We ran SevenNet-0 (machine-learned potential) on ordered Hf0.25Zr0.75N (C2/m, no. 12) and found that its arithmetic mean of the Voigt and Reuss shear moduli is 98.35 GPa, its E_VRH is 262.5 GPa, its ν_H is 0.335, its polycrystalline P-wave velocity is 6.754 km s⁻¹, its transverse elastic wave velocity in the polycrystal is 3.366 km s⁻¹ and its Debye temperature from elastic constants is 489.1 K.
When NaBiZr2O6 (Fm-3m, no. 225) is calculated with MACE-MPA-0 (machine-learned potential), the arithmetic mean of the Voigt and Reuss shear moduli is 62.17 GPa, the E_VRH is 165.4 GPa, the elastic modulus C11 is 307.3 GPa, the elastic modulus C12 is 89.47 GPa, the elastic modulus C44 is 41.92 GPa and the ν_H is 0.330.
We ran PET-OMat-S (machine-learned potential) on CsY2CAs (P4mm) and found that its arithmetic mean of the Voigt and Reuss shear moduli is 13.87 GPa, its E_VRH is 35.28 GPa, its elastic modulus C11 is 69.08 GPa, its elastic modulus C12 is 37.02 GPa, its elastic modulus C13 is 4.82 GPa and its elastic modulus C33 is 32.20 GPa.
We ran MACE-MPA-0 (machine-learned potential) on Zn2SiGeSb4 (Pc, no. 7) and found that its arithmetic mean of the Voigt and Reuss shear moduli is 18.33 GPa, its E_VRH is 48.87 GPa, its ν_H is 0.333, its polycrystalline P-wave velocity is 3.766 km s⁻¹, its transverse elastic wave velocity in the polycrystal is 1.883 km s⁻¹ and its Debye temperature from elastic constants is 205.1 K.
We ran GGA-PBEsol on Zn2SnGeO6 (R3) and found that its arithmetic mean of the Voigt and Reuss shear moduli is 88.85 GPa, its E_VRH is 232.1 GPa, its elastic modulus C11 is 352.8 GPa, its elastic modulus C12 is 160.7 GPa and its elastic modulus C13 is 126.8 GPa.
When NaCl-type SnS is calculated with DFT-LDA, the arithmetic mean of the Voigt and Reuss shear moduli is 35.83 GPa, the E_VRH is 91.04 GPa, the elastic modulus C11 is 168.0 GPa, the elastic modulus C12 is 15.08 GPa, the elastic modulus C44 is 20.39 GPa and the ν_H is 0.270. Measurements on SnS (Pnma) find a shear modulus of 14.5 GPa (ultrasonic pulse echo), a Young's modulus of 39.6 GPa (ultrasonic pulse echo) and a Poisson's ratio of 0.37 (ultrasonic pulse echo).
When Mg2STe (P3m1) is calculated with GGA-PBEsol, the arithmetic mean of the Voigt and Reuss shear moduli is 13.76 GPa, the E_VRH is 37.36 GPa, the elastic modulus C11 is 64.95 GPa, the elastic modulus C12 is 36.16 GPa and the elastic modulus C13 is 31.77 GPa.
We ran PET-OMAD-S (machine-learned potential) on ScAlBi2 (R-3m, no. 166) and found that its arithmetic mean of the Voigt and Reuss shear moduli is 21.57 GPa, its E_VRH is 57.51 GPa, its elastic modulus C11 is 79.87 GPa, its elastic modulus C12 is 39.80 GPa, its elastic modulus C13 is 49.67 GPa and its elastic modulus C33 is 78.62 GPa.
We ran PET-OMat-S (machine-learned potential) on InAl2N3 (Cmc2_1, no. 36) and found that its arithmetic mean of the Voigt and Reuss shear moduli is 100.4 GPa, its E_VRH is 250.4 GPa, its ν_H is 0.248, its Vickers hardness H_V from an empirical formula is 15.15 GPa, its polycrystalline P-wave velocity is 7.893 km s⁻¹ and its transverse elastic wave velocity in the polycrystal is 4.572 km s⁻¹.
We ran PET-MAD-S 1.6 (machine-learned potential) on GaAlInP3 (P3m1, no. 156) and found that its arithmetic mean of the Voigt and Reuss shear moduli is 40.08 GPa, its E_VRH is 101.7 GPa, its elastic modulus C11 is 133.6 GPa, its elastic modulus C12 is 46.34 GPa, its elastic modulus C13 is 38.19 GPa and its elastic modulus C33 is 148.9 GPa.
When wurtzite BP is calculated with MACE-MPA-0+D3(BJ) (machine-learned potential), the arithmetic mean of the Voigt and Reuss shear moduli is 103.9 GPa, the E_VRH is 253.0 GPa, the elastic modulus C11 is 306.9 GPa, the elastic modulus C12 is 96.61 GPa, the elastic modulus C13 is 42.30 GPa and the elastic modulus C33 is 368.6 GPa. Experimentally, BP (F-43m) has a shear modulus of 157 GPa (polycrystal, derived from nanoindentation modulus and X-ray bulk modulus) and a Young's modulus of 362 GPa (polycrystal, nanoindentation).
We ran SCAN on NaCl-type LiF and found that its arithmetic mean of the Voigt and Reuss shear moduli is 61.21 GPa, its E_VRH is 148.3 GPa, its elastic modulus C11 is 155.8 GPa, its elastic modulus C12 is 50.62 GPa and its elastic modulus C44 is 67.74 GPa. In experiments on it, the shear modulus is 48.82 GPa (rock salt, 295 K, adiabatic, Hill average from single-crystal constants, ultrasonic pulse), the Young's modulus is 116 GPa (cubic, polycrystal, 293 K, isotropic average from single-crystal data), the C11 is 111.2 GPa (single crystal, 300 K, adiabatic), the C12 is 47.67 GPa (NaCl type, single crystal, 298 K) and the C44 is 63.5 GPa (cubic, single crystal, 298 K).